DFT results

| Formula | Space group | Case | Theory | Remark | Result | expt. |
|---|---|---|---|---|---|---|
| MnPb4Se2Te3 | I4mm | - | DFT-HSE06 | not the ground state | largest spin moment on one atom 4.657 μB | - |
| CaGe4O4 | I41/amd | - | DFT-HSE06 | - | volume 23.4 Å³ per atom | - |
| NiReS4 | Cmmm | - | DFT-PBEsol | - | density of states within about 0.2 eV of the Fermi level 0.718 states/eV per atom | - |
| In3Ru | P42/mnm | ε_biax = +0.75% in the (110) plane | DFT-r2SCAN | - | volume 22.8 Å³ per atom | - |
| alpha-vanadia | - | - | DFT-r2SCAN | doubtful: it includes the strain energy of another functional's geometry | energy of formation -2.43 eV per atom | formation enthalpy -373 kcal/mol (298 K) |
| S2TeZn3 | P63mc | - | DFT-HSE06 | - | calculated smallest direct gap 1.306 eV | - |
| InMoO4 | Cmmm | - | PBEsol+SOC | - | net moment 0.17 μB per atom | - |
| Ba2Mg2Sb3 | C2/m | +0.5% [001] uniaxial strain | DFT-PBEsol | doubtful: the gap is so narrow that the bands may be inverted | hole mass (harmonic mean over directions) 0.381 m_e | - |
| Zr4InBi | Cmmm | +3% biaxial strain in the (100) plane, other dimensions held | DFT-r2SCAN | - | density of states within about 0.2 eV of the Fermi level 0.643 states/eV per atom; energy relative to the unstrained cell 27.89 meV/atom; mean in-plane stress, positive in tension 6.017 GPa | - |
| MgO5V2 | Cmcm | external pressure of 9 GPa | DFT-r2SCAN | - | lattice constant a 3.637 Å; lattice constant b 9.673 Å; lattice constant c 10.68 Å; density 3.645 g/cm³; mean distance to the nearest neighbour 1.782 Å; shortest distance from Mg to its first shell of neighbours 1.966 Å | MgO5V2 (Cmcm): a = 3.692 Å (X-ray diffraction, on the paper's own axes) |
| CdMnPdTi | Pmmm | ε_biax = +1.5% in the (010) plane | MS0 | doubtful | net moment 0.40 μB per atom | - |
| FeNi4Pd | C2/m | - | DFT-r2SCAN | - | density of states within about 0.2 eV of the Fermi level 0.726 states/eV per atom; spin polarisation near the Fermi level -62.65 %; largest spin moment on one atom 3.145 μB | - |
| WZrSe4 | Cmm2 | - | DFT-HSE06 | - | density of states within about 0.2 eV of the Fermi level 0.217 states/eV per atom | - |
| As5B2Ga3 | Imm2 | - | DFT-r2SCAN | - | mean electron mass 0.32 electron masses | - |
| LiNaRaSe4Sn | I-4 | - | DFT-HSE06 | - | onset of strong absorption (10 per μm) 3.556 eV; reflectance at 589 nm 16.40 %; refractive index at 589 nm 2.361; extinction coefficient at 589 nm 0.000; refractive index at 193 nm 2.290; extinction coefficient at 193 nm 1.639 | - |
| CuIrO4 | I41md | - | DFT (LDA) | - | density of states within about 0.4 eV of the Fermi level 0.596 states/eV per atom | - |